Crystal & Space group & System & Functional & Remark & Cell volume per atom [Å³/atom] & measured \\
\hline
zirconium monosulfide & P4/nmm, tetragonal & - & PET-OMat-S (machine-learned potential) & - & 18 & volume = 19.88 Å³/atom (diffraction) \\
Hf$_{2}$GaC & R3m, rhombohedral & under 6 GPa & hybrid DFT (HSE06) & - & 16 & - \\
Nb$_{2}$TaMo & Fm$\bar{3}$m, cubic & - & DFT (LDA) & - & 17 & - \\
Ba2SrCaSe3S & P1 & - & DFT (r2SCAN) & - & 32 & - \\
InGaAl4Bi4P2 & Cm & - & MACE-MPA-0+D3(BJ) (machine-learned potential) & - & 28 & - \\
Ga$_{2}$Al$_{4}$As$_{5}$P & P3m1, trigonal & - & WC & - & 23 & - \\
Pb$_{4}$GeSe$_{5}$ & I4, tetragonal & - & DFT (r2SCAN) & - & 28 & - \\
Zr4NiGe & P4/mcc & at 6 GPa & SevenNet-l3i5 (machine-learned potential) & - & 19 & - \\
HfGa2-type TiAl$_{2}$ & - & +3% biaxial strain parallel to (001) & PET-OMAD-S (machine-learned potential) & - & 16 & unstrained TiAl2 (Cmmm): volume = 16.09 Å³/atom (diffraction) \\
Cr$_{3}$FeCo$_{4}$ & P2$_{1}$/m, monoclinic & - & DFT (PBEsol) & - & 10 & - \\
Fr$_{4}$AuBr$_{3}$ & Cmmm, orthorhombic & - & DFT (r2SCAN) & - & 52 & - \\
CoPt$_{5}$Cu$_{4}$ & P4/mmm, tetragonal & - & DFT (PBEsol) & - & 13 & - \\
Hf$_{3}$Sn & Pm$\bar{3}$m, cubic & - & SCAN & - & 21 & - \\
Ir$_{8}$Co & I4/mmm, tetragonal & - & GFN1-xTB (tight binding) & - & 15 & - \\
chromous oxide & P4$_{2}$/mmc, tetragonal & - & MACE-MPA-0 (machine-learned potential) & doubtful: it relaxed to a cell whose proportions differ from the given one's by over 8% & 13 & - \\
TaW$_{7}$ & P4/mmm, tetragonal & - & DFT (PBEsol) & - & 16 & - \\